Calculated properties

GFN1-xTB (tight binding) run on GeSi2N4 (P21/m), +0.8% uniaxial strain along [001] finished: cell volume per atom = 11.9 Å³ per atom
GGA-PBE run on antifluorite Mg2Ge (Fm-3m), at 3 GPa finished: cell volume per atom = 21.7 Å³ per atom
SevenNet-l3i5 (machine-learned potential) run on Fe3AlO6 (R3, #146), +0.8% strain applied along the [0001] axis finished: cell volume per atom = 10.1 Å³ per atom
GGA-PBE run on WTiO4 (I-4m2, #119), -2% biaxial strain parallel to (001) finished: cell volume per atom = 10.9 Å³ per atom
GGA-PBEsol run on Ba10P5ClBr4 (R-3m, #166) finished: cell volume per atom = 35.6 Å³ per atom
PET-OMAD-S (machine-learned potential) run on 2H-SiGe, +2.4% strain applied along the [11-20] axis finished: cell volume per atom = 21.5 Å³ per atom
GGA-PBE run on CrHfF6 (Fm-3m, #225) finished: cell volume per atom = 17.4 Å³ per atom
GGA-PBEsol run on Ag2CuSn (P21/m), +3% biaxial strain in the (001) plane finished: cell volume per atom = 17.1 Å³ per atom
GFN1-xTB (tight binding) run on NbWSe4 (P-6m2, #187), -4.5% strain applied along the [1-100] axis finished: cell volume per atom = 17.8 Å³ per atom
GFN1-xTB (tight binding) run on fcc Ru finished: cell volume per atom = 14.0 Å³ per atom [experimental value: Ru (P63/mmc): volume = 13.55 Å³/atom (diffraction)]
r²SCAN run on Bi2SbSe3 (P-3m1) finished: cell volume per atom = 27.3 Å³ per atom
PET-OMAD-S (machine-learned potential) run on alpha-BiB3O6 (C2, #5), -0.8% strain applied along the [001] axis finished: cell volume per atom = 11.6 Å³ per atom [experimental value: unstrained BiB3O6 (C2): volume = 11.13 Å³/atom (diffraction)]